## Sr₂MnO₃F (space group P4/nmm, tetragonal)
PBE+U results
largest atomic spin magnetic moment: 3.810 Bohr magnetons

## CoRh2O4 (space group Fd-3m)
PW91 results
largest atomic spin magnetic moment: 2.440 Bohr magnetons
lab value: ordered moment = 3.11 μB (for Co, at 4 K, by neutron diffraction, on a powder)

## Ni9Al2Ge (space group P4/mmm)
PBEsol results
largest atomic spin magnetic moment: 0.234 Bohr magnetons

## K₂Bi₂Mn₂O₇ (space group P3̄m1, trigonal)
PBE+U results
largest atomic spin magnetic moment: 3.980 Bohr magnetons

## Ta₃Fe₂Rh (space group Cmmm, orthorhombic)
PBE results
largest atomic spin magnetic moment: 1.530 Bohr magnetons

## Fe3NiCr8O16 (space group P1)
r2SCAN results
largest atomic spin magnetic moment: 3.590 Bohr magnetons

## Rb₃Ni₂O₄ (space group Cc, monoclinic)
r2SCAN results
largest atomic spin magnetic moment: 1.780 Bohr magnetons

## Eu₃FeO (space group Pm3̄m, cubic), (110)-plane biaxial strain: -3%, cell clamped out of plane
PBE results
largest atomic spin magnetic moment: 6.526 Bohr magnetons
energy relative to the unstrained structure: 10.13 meV per atom
direction-averaged in-plane stress σip (positive for tension): -3.971 GPa

## IrAg₃N (space group Pm3̄m, cubic)
PBE results
remark: doubtful
largest atomic spin magnetic moment: 0.619 Bohr magnetons

## SrCrOF₄ (space group Fdd2, orthorhombic)
PBE+U results
largest atomic spin magnetic moment: 2.210 Bohr magnetons

## KLi₂CrO₃ (space group Pnma, orthorhombic)
r2SCAN results
largest atomic spin magnetic moment: 2.880 Bohr magnetons

## Co3Cu3Cd2N2 (space group P-4m2), +0.8% biaxial strain in the (001) plane
HSE03 results
largest atomic spin magnetic moment: 1.656 Bohr magnetons

## Ba4VTaO8 (space group C2/m)
r2SCAN results
largest atomic spin magnetic moment: 1.710 Bohr magnetons

## SrEu3Ge6Si2 (space group C2)
PBE+U results
largest atomic spin magnetic moment: 6.750 Bohr magnetons

## BaMn5O7 (space group P63mc)
PBE+U results
largest atomic spin magnetic moment: 4.490 Bohr magnetons

## perovskite TiFeO₃
PBEsol results
largest atomic spin magnetic moment: 3.342 Bohr magnetons
ΔE (vs. R3̄ phase): 104.0 meV per atom
lab value: TiFeO3 (R-3): ordered moment = 4 μB (for Fe, approximate, neutron diffraction)

## MnTiO₃ (space group R3c, rhombohedral), (0001)-plane biaxial strain: +3%, cell clamped out of plane
r2SCAN results
largest atomic spin magnetic moment: 4.489 Bohr magnetons
energy relative to the unstrained structure: 24.50 meV per atom
direction-averaged in-plane stress σip (positive for tension): 11.72 GPa
lab value: unstrained MnTiO3 (R3c): ordered moment = 3.9 μB (for Mn, at 2 K, by neutron diffraction)

## Ni₂Tc₂O₇ (space group I4₁/amd, tetragonal)
PBE+U results
largest atomic spin magnetic moment: 1.790 Bohr magnetons

## MnNi7O12 (space group Im-3)
PBE+U results
largest atomic spin magnetic moment: 4.640 Bohr magnetons

## rhombohedral BiFeO3 (space group R3c), at 5 GPa
PBE results
largest atomic spin magnetic moment: 3.653 Bohr magnetons
lab value: BiFeO3 (R3c) at ambient pressure: ordered moment = 3.75 μB (for Fe)

## HfTi₂VO₈ (space group Pm, monoclinic), +2.4% strain applied along the [100] axis
r2SCAN results
largest atomic spin magnetic moment: 0.786 Bohr magnetons
energy relative to the unstrained structure: 2.982 meV per atom
uniaxial stress (tension positive): 3.789 GPa

## CrFeO₃ (space group R32, rhombohedral)
r2SCAN results
largest atomic spin magnetic moment: 3.999 Bohr magnetons

## K2NiF4-type Sr₂MnO₄
PBEsol results
remark: not the ground state
largest atomic spin magnetic moment: 2.595 Bohr magnetons
lab value: ordered moment = 2.42 μB (K2NiF4 type, for Mn, along c, neutron diffraction)

## BaFe₂S₄ (space group P6₃22, hexagonal), -2% strain applied along the [112̄0] axis
PBEsol results
largest atomic spin magnetic moment: 2.677 Bohr magnetons
energy relative to the unstrained structure: 1.448 meV per atom
uniaxial stress (tension positive): -0.860 GPa